{"compound": "AlGaNP(11-20) surface", "space_group": "P3m1", "system": "slab thickness = 3.5 Å", "method": "HSEsol", "computed minimum direct band gap [eV]": 3.404}
{"compound": "In2SeTe", "space_group": "Cm", "method": "optB88-vdW", "computed minimum direct band gap [eV]": 0.235}
{"compound": "BeO2Zn(1 1 0) surface", "space_group": "I-42d", "system": "slab thickness = 6.1 Å", "method": "HSE06@PBE", "computed minimum direct band gap [eV]": 4.646}
{"compound": "Al6AsP4Sb(0 1 0) surface", "space_group": "Cm", "system": "slab thickness = 17.9 Å", "method": "PBE0@PBE", "computed minimum direct band gap [eV]": 2.385}
{"compound": "S3Sb2", "space_group": "R-3m", "method": "r²SCAN+rVV10", "computed minimum direct band gap [eV]": 0.332, "measured": "S3Sb2 (Pnma): smallest direct gap 1.72 eV (single crystal, direct, optical absorption)"}
{"compound": "FLaTe(1 0 0) surface", "space_group": "P4/nmm", "system": "slab thickness = 10.6 Å", "method": "DFT-HSE06", "computed minimum direct band gap [eV]": 2.034}
{"compound": "Ge5Si(0 1 0) surface", "space_group": "Imm2", "system": "H-terminated 6.1 Å slab", "method": "PBE0@PBE", "computed minimum direct band gap [eV]": 2.778}
{"compound": "AsB2GaN2", "space_group": "Cm", "method": "PBE0@PBE", "computed minimum direct band gap [eV]": 2.417}
{"compound": "rock-salt OZn(1 1 0) surface", "space_group": "Fm-3m", "system": "slab thickness = 6.0 Å", "method": "DFT-HSE06", "computed minimum direct band gap [eV]": 1.547, "measured": "bulk OZn (hexagonal, P63mc): band gap 3.35 eV"}
{"compound": "W3S4Se2", "space_group": "Cm", "method": "HSE06@PBE", "computed minimum direct band gap [eV]": 2.027}
{"compound": "2H-S2W", "space_group": "P63/mmc", "system": "ultrathin sheet, 1L nanosheet", "method": "DFT-r2SCAN", "computed minimum direct band gap [eV]": 2.015, "measured": "bulk S2W (P63/mmc): smallest direct gap 1.98 eV (300 K, A exciton transition energy, exciton binding not added)"}
{"compound": "F4MgZn", "space_group": "Cmmm", "method": "DFT-PBE", "computed minimum direct band gap [eV]": 4.885}
{"compound": "MoSTe", "space_group": "R3m", "system": "ultrathin sheet, N = 2 layers", "method": "DFT (LDA)", "remark": "doubtful: the gap is so narrow that the bands may be crossed or inverted", "computed minimum direct band gap [eV]": 0.466}
{"compound": "AlInN2", "space_group": "R-3m", "method": "r²SCAN+D4", "computed minimum direct band gap [eV]": 3.000, "measured": "Al0.5In0.5N (alloy, wurtzite, P63mc): optical gap 2.56 eV (film, sputtered on sapphire, degenerate n-type 10^20-10^21 cm-3, Burstein-Moss shifted)"}
{"compound": "tetragonal HfO2(1 0 0) surface", "system": "slab thickness = 7.1 Å", "method": "PBE0@PBE", "computed minimum direct band gap [eV]": 6.337, "measured": "bulk HfO2 (monoclinic, P21/c): smallest direct gap 5.61 eV (powder, 300 K, diffuse reflectance)"}
{"compound": "SrCaCd4Sb4", "space_group": "C2/m", "system": "(010) surface, 9.4 Å film", "method": "AM05", "computed minimum direct band gap [eV]": 0.873}
{"compound": "beta-CdH2O2", "system": "ultrathin sheet, 1L nanosheet", "method": "r²SCAN+D3(BJ)", "computed minimum direct band gap [eV]": 2.884}
{"compound": "Cd2Te3Zn", "space_group": "Imm2", "method": "HSE06@PBE", "computed minimum direct band gap [eV]": 1.626}
{"compound": "GaInS3(11-20) surface", "space_group": "R3c", "system": "slab thickness = 9.5 Å", "method": "HSE06@PBE", "computed minimum direct band gap [eV]": 1.917, "measured": "bulk GaInS3 (P61): band gap 2.73 eV (imaging spectroscopic ellipsometry)"}
{"compound": "ferroelectric LiNbO3", "space_group": "R3c", "system": "(11-20) surface, 10.4 Å film", "method": "DFT-PBE", "computed minimum direct band gap [eV]": 3.146, "measured": "bulk LiNbO3 (R3c): smallest direct gap 4.0 eV (single crystal, 298 K, direct transition)"}
{"compound": "BaO4W", "space_group": "I41/amd", "method": "DFT-PBEsol", "computed minimum direct band gap [eV]": 4.483}
{"compound": "scheelite-type GeO4Zr", "method": "DFT-HSE06", "computed minimum direct band gap [eV]": 5.846}
{"compound": "GeSnO4", "space_group": "Cmmm", "method": "revPBE+D3", "computed minimum direct band gap [eV]": 0.687}
{"compound": "GeSe6Sn2", "space_group": "C2/m", "system": "ultrathin sheet, N = 2 layers", "method": "r²SCAN+D3(BJ)", "computed minimum direct band gap [eV]": 0.576}